DFT results

Within GFN1-xTB (tight binding), nevskite (bismuth monoselenide) ((0001)-plane biaxial strain: -1.6%) is found to have a volume of 26.4 Å^3/atom. Measurements on unstrained BiSe (Fm-3m) find a volume of 26.87 Å³/atom (diffraction).
Within rev-vdW-DF2, Al2B2N3As (P-6m2, no. 187) is found to have a volume of 15.7 Å^3/atom.
Within DFT (PBE), BaMnGe (P4/nmm, no. 129) ((001)-plane biaxial strain: -1.6%) is found to have a volume of 29.4 Å^3/atom. As measured, unstrained BaMnGe (P4/nmm) has a volume of 26.93 Å³/atom (diffraction).
Within DFT-LDA, Nb2S5 (I4/mmm) is found to have a volume of 33.1 Å^3/atom.
Within DFT (PBE), FeCoSi4 (R-3m, no. 166) ((0001)-plane biaxial strain: +2.4%) is found to have a volume of 13.3 Å^3/atom.
Within DFT (PBE), Ca3TiCAs2 (P-6m2, no. 187) (under 2 GPa pressure) (remark: not the ground state) is found to have a volume of 22.4 Å^3/atom.
Cu2ZnO4 (I41/amd, no. 141) was studied in MACE-MPA-0 (machine-learned potential), where its volume equals 11.8 Å^3/atom.
B2 TiCu was studied in PET-OMat-S (machine-learned potential), where its volume equals 14.6 Å^3/atom. Measurements on TiCu (P4/mmm) find a volume of 14.08 Å³/atom (diffraction).